{"compound": "xenotime yttrium phosphate(110) surface", "space_group": "I4_1/amd", "system": "7.3 Å film", "method": "DFT-PBEsol", "E_surf [J/m2]": 0.95}
{"compound": "lanthanum chromite", "space_group": "Pnma", "system": "oxygen-site nitrogen (site 2 of 2), 8.33% N", "method": "DFT (LDA)", "remark": "not the ground state; doubtful: the moment doesn't fit the electron count, so bands are partly filled on this k-mesh", "net spin magnetisation per cell [μ_B]": 10.71, "maximum spin magnetic moment on a single atom [μ_B]": 2.109}
{"compound": "intermetallic PtNiAl2", "space_group": "I4/mmm", "system": "platinum-site palladium, 1 in 8", "method": "DFT-r2SCAN", "ΔE_sub [eV]": 0.45}
{"compound": "LaFe4P12", "space_group": "Im-3", "system": "neutral P-on-Fe antisite, 34-atom cell, from the pure elements", "method": "MACE-MPA-0 (machine-learned potential)", "E_form [eV]": 2.43}
{"compound": "NbSi3C4", "space_group": "P3m1", "system": "N substituting for C (site 2 of 4), 1 in 16", "method": "DFT-r2SCAN", "ΔE_sub [eV]": -2.22}
{"compound": "B20 chromium monosilicide(001) surface", "system": "11.4 Å film", "method": "DFT-PBEsol", "remark": "doubtful", "DOS within ~0.2 eV of EF [states/eV per atom]": 1.032}
{"compound": "SrCaTiRuO6", "space_group": "Pmmm", "method": "r2SCAN+rVV10", "remark": "doubtful: it includes the strain energy of another functional's geometry", "heat of formation [eV per atom]": -2.80}
{"compound": "indium gallium aluminum nitride (In2GaAlN4)", "space_group": "P3m1", "system": "neutral indium vacancy (site 1 of 2), 32-atom cell", "method": "DFT (LDA)", "calculated energy separation between the highest filled and lowest empty states [eV]": 0.000}
{"compound": "intermetallic PdPb2(101) surface", "space_group": "I4/mcm", "system": "11.1 Å film", "method": "DFT-r2SCAN", "remark": "doubtful: it includes the strain energy of another functional's geometry", "E_surf [J/m2]": 0.52}
{"compound": "high-pressure cubic palladium(II) fluoride(001) surface", "system": "10.5 Å film", "method": "DFT-PBE", "remark": "doubtful: the cells may differ in a second way, such as a distortion that only some of them made, so their differences needn't come from the stated change", "electron affinity χ [eV]": 6.07}
{"compound": "chalcopyrite zinc tin arsenide(110) surface", "system": "4.1 Å film", "method": "DFT-HSE06", "calculated energy gap [eV]": 1.50, "measured": "bulk ZnSnAs2 (I-42d): band gap = 0.65 eV"}
{"compound": "cadmium zinc selenide (Cd4ZnSe5)", "space_group": "I-4m2", "method": "DFT-PBEsol", "shear modulus (VRH average) [GPa]": 16.86, "aggregate Young's modulus Y (VRH) [GPa]": 45.86, "single-crystal elastic constant C11 [GPa]": 81.46, "single-crystal elastic constant C12 [GPa]": 33.01}